Simulation summary

With PBEsol, we obtain for B2 ScCu (Pm-3m) a bulk modulus of 99 GPa.

With PET-MAD-S 1.6 (machine-learned potential), we obtain for InAl2P2As (P3m1) a bulk modulus of 70 GPa.

Calculations on Ti2RuAl3 (I-4m2) with MACE-MPA-0 (machine-learned potential) yield a bulk modulus of 124 GPa.

With EAM (force field), we obtain for B2 TaMo a bulk modulus of 218 GPa.

With SevenNet-0 (machine-learned potential), we obtain for fergusonite YNbO4 a bulk modulus of 130 GPa.

Calculations on MoGaSi (P3212) with PBE yield a bulk modulus of 177 GPa.

With PET-MAD-S 1.6 (machine-learned potential), we obtain for ZrTaB2 (R-3m) a bulk modulus of 176 GPa.

Calculations on LiGaS2 (I-42d) with SevenNet-0 (machine-learned potential) yield a bulk modulus of 39 GPa.

With MACE-MPA-0 (machine-learned potential), we obtain for ordered LiTa0.25Nb0.75O3 (R3) a bulk modulus of 100 GPa.

Calculations on TiW3Ge8 (Pm) with PET-MAD-S 1.6 (machine-learned potential) yield a bulk modulus of 152 GPa.

With MEAM (force field), we obtain for Fe3Ni2 (Immm) (remark: doubtful: it relaxed to a cell whose proportions differ from the given one's by over 8%) a bulk modulus of 173 GPa. When Fe0.60Ni0.40 (alloy, Fm-3m) is measured, the bulk modulus is 129 GPa (paramagnetic-state modulus).

With PBE, we obtain for ordered Al0.25In0.75 (Pm-3m) a bulk modulus of 39 GPa.

Calculations on Nb6SnPb (Pm-3) with PBEsol yield a bulk modulus of 173 GPa.

Calculations on WAlBi (I4mm) with PET-MAD-S 1.6 (machine-learned potential) yield a bulk modulus of 120 GPa.

With MACE-MPA-0 (machine-learned potential), we obtain for Al3GaN2P2 (Pm) a bulk modulus of 104 GPa.

With MEAM (force field), we obtain for MnCoFe3Ni3 (P-4m2) a bulk modulus of 176 GPa.

Calculations on ZnCd3Te2Se2 (Cmm2) with PET-OMat-S (machine-learned potential) yield a bulk modulus of 41 GPa.

Calculations on In3PSb2 (P3m1) with PBEsol yield a bulk modulus of 48 GPa.

With SevenNet-0+D3(BJ) (machine-learned potential), we obtain for NaBiAsBr (R3m) a bulk modulus of 29 GPa.

Calculations on In5GaPSb5 (Cm) with SevenNet-l3i5 (machine-learned potential) yield a bulk modulus of 40 GPa.

With AM05, we obtain for cubic BAs (F-43m) a bulk modulus of 140 GPa. Experiment gives it a bulk modulus of 148 GPa (zinc blende).

With MACE-MPA-0 (machine-learned potential), we obtain for IrNiSi2 (Pmn21) a bulk modulus of 191 GPa.

With PET-OMat-S (machine-learned potential), we obtain for ordered In0.5Ga0.25Al0.25As0.5P0.5 (Pmm2) a bulk modulus of 61 GPa.

With SevenNet-l3i5 (machine-learned potential), we obtain for In5GaPSb2As3 (Cm) a bulk modulus of 46 GPa.

With PET-OMAD-S (machine-learned potential), we obtain for MoW2Sn6 (C222) a bulk modulus of 142 GPa.

With r2SCAN, we obtain for GaAlO3 (R32) a bulk modulus of 246 GPa.

Calculations on ordered InSb0.5As0.25P0.25 (P-42m) with PBE yield a bulk modulus of 44 GPa.

Calculations on ordered In0.5Ga0.5N (P-4m2) with PBE yield a bulk modulus of 142 GPa.

With PET-OMat-S (machine-learned potential), we obtain for CuAu-I-type GaSb0.5As0.5 a bulk modulus of 52 GPa.

With Stillinger-Weber (force field), we obtain for ordered Cd0.3Hg0.5Zn0.2Te (P1) a bulk modulus of 44 GPa.

Calculations on Bi2Sb2Se3STe2 (Pm) with PET-MAD-S 1.6+D3(BJ) (machine-learned potential) yield a bulk modulus of 35 GPa.

With MACE-MPA-0 (machine-learned potential), we obtain for BaNb2O6 (P-31m) a bulk modulus of 82 GPa.